Calculated properties

| Crystal | Space group | Case | Functional | Remark | Result | observed |
|---|---|---|---|---|---|---|
| Cs2MoO2S2 | No. 15 | -2.4% biaxial strain in the (001) plane | DFT (PBEsol) | without LO-TO splitting | maximum zone-center phonon frequency (no LO-TO splitting) 872 1/cm | - |
| CMo2N2Ti | No. 8 | - | hybrid DFT (HSE06) | - | calculated band gap 0.00 eV | - |
| Ge4IrNi2 | No. 166 | - | DFT (r2SCAN) | - | formation energy from the elements -0.21 eV/atom | - |
| AlHfZr6 | No. 187 | on the lattice of Ti6HfAl | hybrid DFT (HSE06) | - | lowest ω_opt(Γ) (< 0 if imaginary) 66.70 1/cm | - |
| BaCdSb2Sr | No. 36 | - | MACE-MPA-0 (machine-learned potential) | - | formation energy from the elements -0.87 eV/atom | - |
| InGaS2Te | Cc | - | vdW-DF-cx | - | average volume per atom 27.3 Å³/atom | - |
| IrNb2Zn | No. 123 | - | N12 | - | ρλ figure of merit for basal-plane transport 6.213 10⁻¹⁶ Ω m²; bulk resistivity × MFP, c direction 15.78 10⁻¹⁶ Ω m² | - |
| AlCCo2Fe | No. 123 | +2% biaxial strain in the (100) plane | DFT (PBEsol) | - | calculated band gap 0.00 eV | - |
| WNi | P4/mmm | - | DFT (PBEsol) | - | average volume per atom 13.0 Å³/atom | - |
| PRbSe3 | No. 71 | - | DFT (LDA) | doubtful | directional harmonic mean hole mass ⟨1/mh*⟩⁻¹ 0.628 m0 | - |
| Ta5W | P4/mmm | - | hybrid DFT (HSE06) | - | lowest ω_opt(Γ) (< 0 if imaginary) 42.42 1/cm | - |
| AlPd2 | No. 36 | - | optB86b-vdW | - | density of states within about 0.2 eV of the Fermi energy 0.320 states/eV per atom | - |
| chalcopyrite BCuS2 | - | +0.5% uniaxial strain along [110] | DFT (PBEsol) | - | average volume per atom 13.8 Å³/atom | - |
| CrSiTe3 | No. 148 | +2.4% uniaxial strain along [1-100], other dimensions held | r2SCAN+rVV10 | - | max. atomic spin moment ms 3.340 Bohr magnetons | unstrained CrSiTe3 (rhombohedral van der Waals layered, R-3): ordered moment 2.8 μB (single crystal, for Cr, 2 K, isothermal magnetization) |
| ordered SiTe0.5S1.5 | No. 5 | - | HSE06+BSE | - | binding energy of the lowest Q = 0 exciton 0.353 eV; n_BSE(589 nm) 2.649 | - |
| tetrataenite (FeNi) | - | +3% uniaxial strain along [100], other dimensions held | hybrid DFT (HSE06) | doubtful | energy difference ΔE with respect to the unstrained lattice 10.34 meV/atom | - |
| FLiO3S | No. 12 | -0.75% biaxial strain in the (001) plane | r2SCAN+D3(BJ) | without LO-TO splitting | maximum zone-center phonon frequency (no LO-TO splitting) 1343 1/cm | - |
| CGe4SiSn2 | No. 8 | - | MS2 | doubtful: it includes the strain energy of another functional's geometry | formation energy from the elements 0.36 eV/atom | - |
| CuMg2Pt | No. 225 | - | DFT (PBEsol) | - | density of states within about 0.2 eV of the Fermi energy 0.311 states/eV per atom; mean Fermi velocity ⟨vF⟩ 10.19 10⁵ m/s; Voigt–Reuss–Hill shear modulus 33.17 GPa; isotropic Young's modulus in the Voigt–Reuss–Hill (VRH) scheme 89.90 GPa; Drude plasma energy ħω_p averaged over directions 7.617 eV; directionally averaged resistivity–mean free path product 8.862 10⁻¹⁶ Ω m² | - |
| Cd2MgSe4Zn | No. 8 | - | DFT (PBEsol) | - | formation energy from the elements -0.74 eV/atom | - |
| Au5Mn | No. 189 | +6.75% shear strain between [0001] and [1-100] | PBEsol+DMFT | - | largest long-lived d-shell local moment in the paramagnetic state 3.943 Bohr magnetons; largest instantaneous d-shell moment m_inst 4.019 Bohr magnetons | - |
| Au2Ti | No. 129 | - | vdW-DF-C09 | - | average volume per atom 16.7 Å³/atom | Au2Ti (I4/mmm): volume 16.74 Å³/atom (diffraction) |
| ordered Mg0.5Hg0.5Se | No. 115 | - | B3LYP+SOC | - | maximum zone-centre vibrational frequency of the computational cell 263.4 1/cm | - |
| NbTiWSi6 | P2 | - | DFT (r2SCAN) | - | room-temperature resistivity 34.3 μΩ·cm | - |